Computed values

Task: estimate the HSE06 result for CsBaClBr₂ [P4/mmm, #123].
Answer: calculated VBM–CBM gap 5.27 eV

Task: estimate the PBEsol result for AgIn₂Sn₂ [I4mm, #107].
Answer: N(E) within ~0.2 eV of EF 0.453 states/eV per atom

Task: estimate the PBEsol result for HfSi₂N₄ [Cc, #9] (pressure: 6 GPa).
Answer: calculated Eg (direct) 2.034 eV

Task: estimate the PBE result for MgCdTe2 [R3m].
Answer: elastic stiffness c33 57.26 GPa, elastic stiffness c44 11.18 GPa, ν (Hill average) 0.335, longitudinal sound velocity vl (polycrystalline) 3.355 km s⁻¹, transverse acoustic velocity vT in polycrystalline form 1.670 km s⁻¹ and Debye temperature from elastic constants 170.0 K

Task: estimate the PBE result for Na₂TeO [P31m, #157].
Answer: average volume per atom 24.1 Å³ per atom

Q: What does LDA give for 2H-WTe2 [P63/mmc]?
A: The K0 is 54 GPa.

Task: estimate the GFN1-xTB (tight binding) result for Ti4CN3 [R-3m] (+1.5% biaxial strain in the (0001) plane, other dimensions held).
Answer: E(ε) − E(0) 7.659 meV/atom and mean biaxial stress (tension positive) 7.889 GPa

Task: estimate the PBEsol result for ZnHgSSe [R3m] (+2% uniaxial strain along [11-20]).
Answer: mean transverse normal strain -0.682 %

Q: What does PBE give for YSc₂InN₄ [Pmm2, #25]?
A: The average volume per atom is 12.7 Å³ per atom.

Q: What does PET-OMAD-S (machine-learned potential) give for Li₂AgGe [R3̄m, #166] (pressure: 6 GPa)?
A: The average volume per atom is 13.6 Å³ per atom.
In the lab, Li2AgGe (R-3m) at ambient pressure shows a volume of 15.20 Å³/atom (150 K, diffraction).

Task: estimate the MACE-MPA-0 (machine-learned potential) result for Ag₂SnCl₆ [P4/mnc, #128].
Answer: maximum zone-centre vibrational frequency of the computational cell 343.9 cm-1

Task: estimate the PBE result for PrCo2Zn2 [Cmcm].
Answer: length of lattice vector a 5.994 Å, b lattice parameter 10.11 Å and cell length c 5.680 Å